Calculated properties

## MgIn2S4 [R-3m]
rev-vdW-DF2 results
E_f: -0.93 eV per atom

## tetragonal Hf2La2O5Se2 [I4/mmm, tetragonal], +1.5% biaxial strain in the (001) plane, other dimensions held
r2SCAN meta-GGA results
average electron effective mass: 0.65 mₑ

## rhombohedral Ag3Rb2CsAs2 [R-3m, rhombohedral]
BLYP results
average electron effective mass: 0.36 mₑ

## tetragonal ZrPbN2 [I-42d, tetragonal]
GLLB-SC results
theoretical minimum direct band gap: 1.422 eV

## monoclinic Cu2AgNi [P2/m, monoclinic]
r2SCAN meta-GGA results
theoretical electronic band gap: 0.00 eV

## orthorhombic Zn5MgO6 [C222, orthorhombic], +0.8% biaxial strain in the (010) plane
r2SCAN meta-GGA results
V/N: 11.9 Å3/atom

## trigonal ordered TaReSe2.5Te1.5 [P3m1, trigonal]
PET-OMat-S (machine-learned potential) results
remark: doubtful: it includes the strain energy of another functional's geometry
E_f: -0.32 eV per atom

## tetragonal AlNi5As [P4/mmm, tetragonal]
PET-OMat-S (machine-learned potential) results
V/N: 12.2 Å3/atom

## orthorhombic AlFeMn2Ta2 [Cmcm, orthorhombic]
r2SCAN meta-GGA results
theoretical electronic band gap: 0.00 eV

## monoclinic Sn7Ge5 [Cm, monoclinic]
r2SCAN meta-GGA results
E_f: 0.24 eV per atom

## orthorhombic AgCuS (silver copper sulfide) [Cmcm, orthorhombic], -3% biaxial strain in the (001) plane
PBEsol+D3 results
remark: doubtful: it relaxed to a cell whose proportions differ from the given one's by over 8%
V/N: 16.3 Å3/atom
experimental value: unstrained AgCuS (Cmcm): volume = 18.00 Å³/atom (diffraction)

## MgZnSSe [R3m], -1% biaxial strain in the (10-10) plane
AM05 results
V/N: 22.7 Å3/atom

## trigonal NiGe4 [P3121, trigonal]
DFT (PBEsol) results
theoretical electronic band gap: 0.00 eV

## P8S9 [R-3m]
r²SCAN+D3(BJ) results
V/N: 18.2 Å3/atom

## tetragonal FeCs3O4 [I4/mmm, tetragonal]
DFT-LDA results
largest local magnetic moment (spin contribution): 2.838 Bohr magnetons

## tetragonal MnBa2O4 [I4/mmm, tetragonal]
r2SCAN meta-GGA results
V/N: 14.6 Å3/atom

## orthorhombic Au3AsS4 [Pmn21, orthorhombic]
PBEsol+D3(BJ) results
theoretical electronic band gap: 0.21 eV

## tetragonal GaYO3 [P4mm, tetragonal]
r²SCAN+D3(BJ) results
E_f: -2.93 eV per atom

## tetragonal Zn2AgNaF6 [P4/mmm, tetragonal]
HSE06 hybrid DFT results
V/N: 13.1 Å3/atom

## triclinic Fe4Sb5O13 [P-1, triclinic], on the lattice of Fe4As5O13
vdW-DF2 results
density of states N(E) averaged over approximately E_F ± 0.4 eV: 0.303 states/eV per atom
spin polarisation in the vicinity of the Fermi level: -61.35 %
largest local magnetic moment (spin contribution): 3.921 Bohr magnetons

## tetragonal Rb2TeCl4Br2 [I4/mmm, tetragonal], +1.6% uniaxial strain along [110], other dimensions held
r2SCAN meta-GGA results
m_h* (harmonic average over directions): 1.329 mₑ
E_strain: 0.310 meV atom⁻¹
uniaxial stress (tension positive): 0.320 GPa

## UAsSe [I4/mmm]
DFT (PBEsol) results
lowest zone-center optical phonon frequency (negative if imaginary): 63.72 1/cm

## TaNiGa2 [P4/mmm]
HSE06 hybrid DFT results
E_f: -0.30 eV per atom

## Ti2AlC MAX phase [P63/mmc]
PET-OMat-S (machine-learned potential) results
E_f: -0.74 eV per atom